DFT results

crystal & symmetry & lab value & theory & result \\
\hline
Al4GeHfO10 & Amm2, No. 38 & - & r²SCAN & mass density 5.158 g cm⁻³; mean nearest-neighbour distance 1.850 angstrom; cell length a 9.865 angstrom; unit-cell parameter b 3.590 angstrom; lattice parameter c 9.437 angstrom; mean distance between the hafnium site and the 6 closest atoms 2.071 angstrom \\
cubic barium tin oxide & - & density = 7.24 g/cm³ (cubic, 298 K), a = 4.116 Å (cubic perovskite) & HSE & mass density 7.211 g cm⁻³; mean nearest-neighbour distance 2.231 angstrom; cell length a 4.121 angstrom; average distance from Sn to its 6 nearest neighbors 2.061 angstrom \\